Simulation summary

HSEsol gives NiPtSi (space group P3m1) (+2.4% strain applied along the [11̄00] axis) a theoretical VBM–CBM gap of 0.00 eV. Measurements on unstrained NiPtSi (P-62m) find a band gap of 0 eV (metallic, no gap).